DFT results

HSE06 run on hcp Gd (P63/mmc) finished: elastic constant C33 = 81.0 GPa, elastic constant C44 = 26.1 GPa, elastic constant C66 = 27.2 GPa [expt.: C33 71.91 GPa (hexagonal, single crystal, 298 K), C44 20.7 GPa (α, hcp, single crystal, 298 K, adiabatic)]
r2SCAN run on A15 trivanadium silicide (Pm-3n) finished: bulk modulus = 206 GPa [expt.: bulk modulus 171 GPa (300 K)]
r2SCAN, at 300 K with vibrations run on cubic Y2O3 (Ia-3) finished: volume = 15 Å³ per atom [expt.: volume 14.89 Å³/atom (diffraction)]
r2SCAN+D3 run on TmAu3 (Pmmn) finished: formation energy = -0.8 eV per atom
HSE06 run on palladium ditelluride (P-3m1) finished: lattice constant a = 4.081 Å, lattice constant c = 5.170 Å [expt.: a = 4.04, c = 5.11 Å (hexagonal)]
optB88-vdW run on CsGdCdSe3 (Cmcm) finished: volume = 32 Å³ per atom [expt.: volume 31.48 Å³/atom (153 K, diffraction)]
optB88-vdW run on double perovskite barium zinc tungstate finished: volume = 14 Å³ per atom [expt.: volume 13.37 Å³/atom (diffraction)]
HSE06 run on tetragonal BTO (P4mm) finished: theoretical least direct gap = 3.89 eV [expt.: smallest direct gap 3.05 eV (tetragonal, single crystal, 298 K, from k^2 extrapolation, optical absorption edge)]
BEEF-vdW run on EuCdGeSe4 (Ama2) (remark: in its own antiferromagnetic order) finished: net magnetic moment = 0.0 μB per atom
optB86b-vdW run on bowieite (rhodium sesquisulfide) finished: formation energy = -0.6 eV per atom [expt.: formation enthalpy -262.47 kJ/mol (298 K)]
rev-vdW-DF2 run on K2CuIn3Se6 (C2/c) finished: lattice constant a = 11.538 Å, lattice constant b = 11.545 Å, lattice constant c = 21.409 Å, cell angle β = 97.91 degrees
r2SCANh run on Zn2MoO4(TeO3) (P21) finished: lattice constant a = 5.154 Å, lattice constant b = 8.417 Å, lattice constant c = 7.256 Å, cell angle β = 99.57 degrees